Simulation summary

Hf2SeS3 (R-3m)
functional: hybrid DFT (HSE06)
theoretical Eg (direct): 1.38 eV

hexagonal Mo₃Hf₃BAs₂ (P-62m)
functional: DFT (r2SCAN)
magnetization M: 0.00 Bohr magnetons per atom

tetragonal IrSrGe₃ (I4mm)
functional: DFT-PBEsol
magnetization M: 0.00 Bohr magnetons per atom

Rb3Au3Bi2 (R-3m)
functional: DFT (r2SCAN)
magnetization M: 0.00 Bohr magnetons per atom

hexagonal Na3Sb (P63/mmc)
functional: DFT (r2SCAN)
theoretical VBM–CBM gap: 0.98 eV
experiment: band gap = 1.1 eV (hexagonal, Na3As type, n-type)

cubic SnNiCu₂ (F-43m)
functional: DFT (r2SCAN)
ΔEf: -0.01 eV/atom
experiment: SnNiCu2 (alloy, Fm-3m): formation enthalpy = -56.39 kJ/mol (298 K, tin solution drop calorimetry)

orthorhombic PtCaGe (Pnma)
functional: DFT (r2SCAN)
planar-surface αs: 43 %
−ε′/ε″ (633 nm): 0.38
633 nm reflectivity: 55 %
visible light transmittance of a film 10 nm thick: 47 %
absolute reflectance anisotropy between polarizations at 633 nm: 31 points

rhombohedral Ni₃Mg₂P (R-3m)
functional: DFT (r2SCAN)
magnetization M: 0.00 Bohr magnetons per atom